Task: estimate the GGA-PBE result for Na3BrI2 (No. 164) (biaxial ε∥ = +2%, (0001) plane).
Answer: total (electronic + ionic) dielectric constant 8.5

Q: What does GGA-PBE give for ordered Sc0.5Ga0.5N (No. 156) (with the lattice vectors of ScAlN2)?
A: The total (electronic + ionic) dielectric constant is 12.5.

Task: estimate the GGA-PBE result for CuAu-ordered GaP0.5As0.5 (No. 115) (under biaxial strain of +1% in the (001) plane, other dimensions fixed) (remark: doubtful).
Answer: total (electronic + ionic) dielectric constant 16.2

Task: estimate the r²SCAN result for ordered Mg0.5Zn0.5O (No. 166) (uniaxial strain ε = +1% along [0001]).
Answer: total (electronic + ionic) dielectric constant 16.2

Task: estimate the GGA-PBEsol result for Sr2HfSiO6 (No. 225).
Answer: total (electronic + ionic) dielectric constant 22.9

Q: What does GGA-PBE give for RbBe2BO3F2 (No. 155) (with the lattice vectors of KBe2BO3F2)?
A: The total (electronic + ionic) dielectric constant is 4.9.

Task: estimate the GGA-PBEsol result for GaAlN2 (P3m1).
Answer: total (electronic + ionic) dielectric constant 9.5

Q: What does GGA-PBE give for ScInAl2N4 (P3m1) (-1.5% biaxial strain in the (11-20) plane)?
A: The total (electronic + ionic) dielectric constant is 11.1.

Q: What does r²SCAN give for CeO2 (I41/amd)?
A: The total (electronic + ionic) dielectric constant is 21.8.
In the lab, CeO2 (cubic, Fm-3m) shows a static permittivity of 26.

Task: estimate the LDA result for magnesium oxide (MgO) (No. 225).
Answer: total (electronic + ionic) dielectric constant 9.7
As measured, MgO (Fm-3m) has a static permittivity of 10 (298 K).

Task: estimate the GGA-PBEsol result for Mg3SeTe2 (P3m1).
Answer: total (electronic + ionic) dielectric constant 7.9

Q: What does GGA-PBEsol give for ordered Sn0.75Si0.25C (No. 215) (biaxial ε∥ = +0.75%, (001) plane)?
A: The total (electronic + ionic) dielectric constant is 13.3.

Task: estimate the GGA-PBE result for CLYC (CLYC) (uniaxial strain ε = -1.6% along [001]).
Answer: total (electronic + ionic) dielectric constant 15.6

Q: What does GGA-PBEsol give for zinc-blende aluminum arsenide (No. 216)?
A: The total (electronic + ionic) dielectric constant is 11.6.
Experiment gives AlAs (F-43m) a static permittivity of 10.06 (300 K, derived from the measured refractive index).

Q: What does GGA-PBEsol give for AlGaB2N4 (No. 111)?
A: The total (electronic + ionic) dielectric constant is 10.4.

Task: estimate the GGA-PBEsol result for LaAlO3 (Imma) (+1.12% shear strain between [100] and [010]).
Answer: total (electronic + ionic) dielectric constant 26.2
Experimentally, unstrained LaAlO3 (phase not stated) has a static permittivity of 24.

Q: What does GGA-PBEsol give for MgCd2SeTe2 (No. 8) (uniaxial strain ε = -1.5% along [010]) (remark: doubtful)?
A: The total (electronic + ionic) dielectric constant is 10.1.

Q: What does GGA-PBEsol give for SrCa2F6 (No. 164)?
A: The total (electronic + ionic) dielectric constant is 8.2.

Q: What does GGA-PBEsol give for ordered In0.5Al0.5P (No. 115) (uniaxial strain ε = -0.5% along [001])?
A: The total (electronic + ionic) dielectric constant is 12.1.

Task: estimate the PBE+D3(BJ) result for WS2 (P63/mmc) (+1% biaxial strain in the (0001) plane, other dimensions held).
Answer: total (electronic + ionic) dielectric constant 11.7

Q: What does GGA-PBEsol give for strontium stannate (SrSnO3) (No. 148) (with the lattice vectors of CdSnO3)?
A: The total (electronic + ionic) dielectric constant is 9.0.
Experiment gives unstrained SrSnO3 (perovskite, Pnma) a static permittivity of 18 (ceramic, 293 K, at 1 MHz).

Task: estimate the GGA-PBEsol result for In2GaAlO6 (R3).
Answer: total (electronic + ionic) dielectric constant 13.2

Task: estimate the GGA-PBE result for GeSi2N4 (No. 160) (uniaxial strain ε = +3% along [0001]).
Answer: total (electronic + ionic) dielectric constant 14.5

Task: estimate the GGA-PBE result for 4H-silicon carbide (input structure: variant 1 in space group P63mc).
Answer: total (electronic + ionic) dielectric constant 10.5
Measurements on it find a static permittivity of 10.1 (4H, 298 K).

Task: estimate the GGA-PBEsol result for Al3PAs2 (No. 156).
Answer: total (electronic + ionic) dielectric constant 11.2

Task: estimate the GGA-PBEsol result for LaH2F (No. 191).
Answer: total (electronic + ionic) dielectric constant 15.3

Q: What does GGA-PBE give for zirconium silicate (ZrSiO4) (No. 216)?
A: The total (electronic + ionic) dielectric constant is 4.2.
Measurements on ZrSiO4 (phase not stated) find a static permittivity of 12.5 (approximate value).

Q: What does GGA-PBE give for double perovskite BYNO?
A: The total (electronic + ionic) dielectric constant is 63.4.
In the lab, Ba2YNbO6 (Fm-3m) shows a static permittivity of 29 (ceramic, 300 K, at 4.9 GHz).

Q: What does GGA-PBE give for stannous fluoride (SnF2) (No. 92) (biaxial ε∥ = -1%, (110) plane)?
A: The total (electronic + ionic) dielectric constant is 14.9.

Task: estimate the LDA result for AlInO3 (No. 194).
Answer: total (electronic + ionic) dielectric constant 10.2

Q: What does GGA-PBEsol give for Zr2SnGeO8 (No. 35)?
A: The total (electronic + ionic) dielectric constant is 32.5.

Task: estimate the GGA-PBEsol result for β-sodium borohydride (No. 137) (starting from the P42/nmc structure).
Answer: total (electronic + ionic) dielectric constant 6.6